Simulation summary

## aluminium hydride (R-3c, No. 167)
OFR2 results
calculated minimum vertical gap between the valence and conduction bands: 2.83 eV
lab value: optical gap = 3.72 eV (powder, UV-vis diffuse reflectance absorption edge)

## zircon-type yttrium vanadate, on the r2SCAN structure
r2SCANh results
calculated minimum vertical gap between the valence and conduction bands: 4.20 eV
lab value: band gap = 3.8 eV (zircon, single crystal, optical absorption and reflectance)